We ran DFT-PBE on quartz-type germanium dioxide and found that its elastic constant C33 is 94.24 GPa, its elastic constant C44 is 33.21 GPa, its Poisson's ratio (Hill average) is 0.217, its longitudinal speed of sound in a polycrystal is 4.196 km/s, its transverse speed of sound in a polycrystal is 2.523 km/s and its elastic Debye temperature is 341.8 K. As measured, GeO2 (P3221) has a C33 of 118 GPa (single crystal, Brillouin scattering), a C44 of 37 GPa (single crystal, Brillouin scattering), a longitudinal speed of sound of 4.1 km/s (α-quartz, polycrystal) and a transverse speed of sound of 2.55 km/s (α-quartz, polycrystal). As measured, GeO2 (amorphous) has a Debye temperature of 309 K (low-temperature limit). As measured, GeO2 (amorphous, vitreous) has a Poisson's ratio of 0.197 (298 K). We ran DFT (LDA) on Cu₄In₃GaO₈ (C2/m) (remark: doubtful) and found that its hole mass (harmonic mean over directions) is 3.724 m_e.